Computed values

crystal & space group & case & theory & remark & result & observed \\
\hline
orthorhombic Sc$_{5}$Ga$_{2}$Te & Fmmm, #69 & neutral vacant Sc site (12-fold site), 32-atom cell & LDA & - & D(E) averaged from about 0.4 eV below to about 0.4 eV above E$_{F}$ 1.178 states/eV per atom & - \\
orthorhombic ZrHf$_{2}$S & Cmcm, #63 & - & PET-OMat-S (machine-learned potential) & - & Hill shear modulus 41.36 GPa; E$_{VRH}$ 111.2 GPa; Poisson's ratio (Voigt–Reuss–Hill average) 0.344; longitudinal wave velocity of the polycrystalline aggregate 4.087 km s⁻¹; transverse elastic wave velocity in the polycrystal 1.994 km s⁻¹; Θ$_{D}$ (elastic) 249.2 K & - \\
rhombohedral Nb$_{2}$WTiC$_{4}$ & R3m, #160 & - & PET-OMAD-S (machine-learned potential) & - & enthalpy of formation -0.54 eV per atom & - \\
Ga5AlN3P3 & Cm & neutral Ga vacancy (next to 1 N), 36-atom cell & r²SCAN & - & displacement d$_{max}$ of the most displaced host atom 0.563 Å & - \\
triclinic K$_{2}$FeCuC$_{6}$N$_{6}$ & P-1, #2 & neutral vacant K site, 32-atom cell, from the pure elements & LDA & doubtful: it includes the strain energy of another functional's geometry & formation energy E$_{f}$ 4.54 eV & - \\
orthorhombic Sr$_{2}$Au$_{5}$Al$_{5}$ & Pmmm, #47 & Hg substituting for Al (next to 3 Al and 5 Au), 1 in 10 & HSE & - & substitutional energy 0.57 eV & - \\
tetragonal NaAgIn$_{2}$Te$_{4}$ (100) surface & I-42m, #121 & 9.6 Å film & r2SCAN+rVV10 & - & γ$_{surf}$ 0.63 J/m2 & - \\
tetragonal Ir$_{5}$Pd & P4/mmm, #123 & - & BEEF-vdW & - & D(E) averaged from about 0.4 eV below to about 0.4 eV above E$_{F}$ 1.114 states/eV per atom & - \\
rhombohedral Nb$_{3}$V$_{8}$Ru & R3m, #160 & - & PET-MAD-S 1.6 (machine-learned potential) & - & incompressibility 157 GPa & - \\
orthorhombic SiGeC$_{2}$ & Pmn2$_{1}$, #31 & - & PET-OMat-S (machine-learned potential) & - & volume per atom 11.8 Å³/atom & - \\
monoclinic Ir$_{2}$Sn$_{3}$ & C2/c, #15 & - & PET-OMAD-S (machine-learned potential) & - & enthalpy of formation -0.25 eV per atom & - \\
gamma-InSe & - & Nb substituting for Se (site 1 of 2), 1 in 14 & HSE06+D3(BJ) & - & net magnetic moment of the simulation cell (spin only) 1 μB; largest local magnetic moment (spin contribution) 1.075 μB & - \\
zircon-type ScVO$_{4}$ & - & Fe substituting for vanadium, 25% Fe & GGA-PBEsol & doubtful & calculated largest eigenvalue gap in the neighborhood of the Fermi level 0.495 eV & undoped ScVO4 (I41/amd): optical gap = 3.49 eV (77 K, lowest band of the luminescence excitation spectrum) \\
monoclinic La$_{6}$GeSe$_{5}$ (010) surface & C2/m, #12 & 19.3 Å film & SOGGA & doubtful: it includes the strain energy of another functional's geometry & γ$_{surf}$ 0.91 J/m2 & - \\
orthorhombic Ca$_{2}$GaSi (010) surface & Amm2, #38 & 8.8 Å film & r2SCAN+D4 & doubtful: it includes the strain energy of another functional's geometry & γ$_{surf}$ 1.05 J/m2 & - \\
orthorhombic Mg$_{2}$Au$_{3}$Ag$_{3}$ (010) surface & Immm, #71 & 9.6 Å film & r2SCAN+D4 & - & work function φ 4.28 eV & - \\